Task: estimate the r2SCAN+rVV10 result for the (001) facet of K2TlP7 in Cc.
Answer: E_surf 0.3 J/m²

Q: What does r²SCAN give for Ta3CuAl2C in Fd-3m?
A: The modulus of elasticity in shear is 142 GPa and the modulus of elasticity is 347 GPa.

Q: What does r²SCAN give for Sr3CaCo4N4 in Pmmm (temperature: 300)?
A: The four-phonon scattering rate of heat-carrying phonons normalized to their total rate at room temperature (Boltzmann equation, r2SCAN functional) is 12.8 % and the phonon mean free path at 50% cumulative lattice thermal conductivity at room temperature (BTE, r2SCAN) is 39.4 nm.

Q: What does r2SCAN+rVV10 give for the (10-13) facet of Ca2InS3 in P-3m1?
A: The vacuum work function is 4.0 eV.

Task: estimate the HSEsol result for SrSbO3 in R-3.
Answer: mean atomic volume 14 Å³/atom

Q: What does r2SCAN, for the best-conducting or the mean polarisation give for rutile niobium(IV) oxide in P4_2/mnm?
A: The first plasmon energy E_p (best-conducting or mean polarisation) is 2.94 eV.

Task: estimate the a photodiode's simulation (drift-diffusion, with HSE06's gap and AMSET on r2SCAN's bands) result for vanadia in P4/n (wavelength: 248, thickness: 2000, diameter: 80, bias: 5, gap: HSE06, bands: semilocal).
Answer: quantum efficiency under 248 nm illumination 100 %

Task: estimate the r2SCAN+U+rVV10 result for inverse spinel nickel gallium oxide in Imma.
Answer: site magnetic moment (max.) 1.68 μB, magnetic polarization J 0.00 T and E(lowest non-FM order) − E(FM) -6 meV per magnetic atom

Q: What does r2SCAN, quasi-harmonic to first order give for BaLa4Si3O13 in P6_3?
A: The r²SCAN orientation-averaged coefficient of linear thermal expansion at room temperature is 8.0 10⁻⁶/K, the linear thermal expansivity α averaged from 300 K to 1000 K using the r2SCAN meta-GGA is 9.0 10⁻⁶/K, the Grüneisen γ (300 K, r²SCAN) is 1.35 and the constant-volume thermal pressure coefficient at room temperature from the r2SCAN functional is 2.85 MPa/K.

Task: estimate the Boltzmann equation in r2SCAN+U result for ZnMoO2 in P42/mmc (temperature: 300).
Answer: coherence fraction κ_C/κ_L at room temperature (r2SCAN+U, BTE) 1.08 %

Task: estimate the r2SCAN+D4 result for TiTa2 in P-3m1.
Answer: volumetric mass density 12.83 g/cc, energy relative to the most stable decomposition products 55 meV/atom and density of states at the Fermi energy 1.24 per eV per atom

Task: estimate the r²SCAN result for C54 titanium disilicide.
Answer: mean atomic volume 14 Å³/atom
Measurements on it find a volume of 14.14 Å³/atom (diffraction).

Q: What does phonons alone in r2SCAN, at 300 K give for Sc6ZrN7 in I4/mmm?
A: The electron λ_mfp (300 K, r2SCAN) is 17.4 nm.

Q: What does r²SCAN give for the (20-1) facet of Bi2O2(SO4) in C2/c?
A: The E_surf is 0.5 J/m².

Q: What does G0W0@r2SCAN give for Sc4Te3I2 in P-3m1 (start: r²SCAN)?
A: The τ_e at 2 eV (G₀W₀) is 1.5 fs, the inelastic mean free path of electrons at 2 eV from one-shot GW is 0.3 nm and the inelastic mean free path of electrons at 5 eV from one-shot GW is 0.6 nm.

Q: What does r²SCAN give for Be2SiS4 in I-4?
A: The enthalpy of formation is -1.0 eV atom⁻¹.

Q: What does r2SCAN+U give for FeTi6TaO16 in C2/m?
A: The mean atomic volume is 11 Å³/atom.

Q: What does r2SCAN+DMFT at 600 K with J = 0.2 eV and a fixed double counting, paramagnetic, with an assumed rate for phonons give for CrPd2 in Immm (j: 0.2, double counting: fixed, bands: r2scan, kelvin: 600) (remark: with mostly assumed scattering)?
A: The DMFT-calculated dc resistivity in the PM phase at 600 K is 40 uOhm cm and the Seebeck coefficient S of the paramagnetic phase at T = 600 K from DMFT is 24 μV/K.

Q: What does r2SCAN+rVV10 with the gap of HSE06, with independent particles give for La16As2O16Te3Se2 in C2/m?
A: The optical constant k of the film at 193 nm is 1.19 and the film n at 193 nm is 2.27.

Q: What does r2SCAN+rVV10 give for Y2Bi12O14(TeO3)4TeSe2 in Fmm2?
A: The bulk modulus is 61 GPa.

Task: estimate the r2SCAN+U result for the (100) facet of K5CuO4 in P-1.
Answer: E_surf 0.3 J/m²

Q: What does r²SCAN give for indium(II) sulfide in P31m?
A: The enthalpy of formation is -0.6 eV atom⁻¹.
When InS (Pnnm) is measured, the formation enthalpy is -138.1 kJ/mol (298.15 K).

Q: What does isotropic Eliashberg theory in r2SCAN give for vanadium hemicarbide in P-3m1?
A: The T_c (isotropic Migdal–Eliashberg) is 0.0 K.

Q: What does phonons at Γ and the response to a field (r2SCAN) give for SrCaAuSb in P4/nmm (temperature: 300, bands: hse06, carriers: holes, doping: 19)?
A: The low-frequency dielectric constant used as input to AMSET is 34.9 and the effective energy of the polar optical phonons is 19 meV.

Q: What does r²SCAN give for YNiZnSi2 in I-4m2?
A: The enthalpy of formation is -0.7 eV atom⁻¹.

Task: estimate the r2SCANh result for LiMg6InO8 in Fm-3m.
Answer: enthalpy of formation -2.7 eV atom⁻¹

Q: What does r2SCAN+rVV10 give for the (001) facet of Ba4PtBi2 in I-42d?
A: The E_surf is 0.6 J/m².

Q: What does DD-r2SCANH with spin-orbit coupling give for In2Al3Sb5 in C222_1?
A: The bandgap difference (lowest direct − fundamental, DD-r2SCANH) is 0.03 eV.

Q: What does HSE give for BeSi2CN2 in I-4m2?
A: The calculated band gap is 3.2 eV.

Q: What does r2SCAN+D4 give for the (0001) facet of molybdenum sulfoselenide in P-3m1?
A: The E_surf is 0.2 J/m².

Q: What does r2SCAN+rVV10 give for CsRb2BaBi4O12 in P4/mmm?
A: The volumetric mass density is 7.90 g/cc, the energy relative to the most stable decomposition products is 16 meV/atom, the cohesive energy is 3.95 eV atom⁻¹ and the density of states at the Fermi energy is 0.05 per eV per atom.

Q: What does r2SCAN, with independent particles give for HfTa2N in Immm?
A: The optical constant k of the film at 248 nm is 2.06 and the film n at 248 nm is 2.04.